Simulation summary

We ran DFT-PBEsol on SnRhTiLi (space group No. 216) and found that its static dielectric constant is 32.8.
We ran DFT-PBEsol on InS (indium monosulfide) (space group No. 58) (+1% isotropic strain within the (100) plane) and found that its static dielectric constant is 20.1.
Measurements on ZnS (F-43m) at ambient pressure find a static permittivity of 8.9 (300 K, oscillator fit to infrared reflectivity). We ran DFT-PBEsol on 6H-zinc sulfide (P = 4.5 GPa) and found that its static dielectric constant is 8.4.
We ran DFT (r2SCAN) on AgLuFr<sub>2</sub>Br<sub>6</sub> (space group No. 225) and found that its static dielectric constant is 8.9.
Experimentally, Mg2SiO4 (Pnma) has a static permittivity of 6.22. We ran DFT (r2SCAN) on Mg2SiO4 (space group P-3m1) and found that its static dielectric constant is 7.5.
When LiBSiS<sub>4</sub> (space group No. 82) is calculated with DFT-PBEsol, the static dielectric constant is 7.6.
When unstrained BeO (wurtzite, P63mc) is measured, the static permittivity is 6.5 (293 K, at 1 MHz). We ran DFT (r2SCAN) on β-beryllium oxide (under uniaxial strain of +4.5% in the [100] direction, other dimensions fixed) and found that its static dielectric constant is 7.3.
We ran DFT-PBEsol on BiBa<sub>4</sub>As<sub>3</sub>O<sub>10</sub> (space group No. 1) (same cell size and shape as Ba<sub>4</sub>BiSb<sub>3</sub>O<sub>10</sub>) and found that its static dielectric constant is 19.2.